formula; symmetry; measured; functional; volume [Å³ per atom]
SrLiAs; Pnma; volume = 23.13 Å³/atom (295 K, diffraction); r²SCAN; 23.2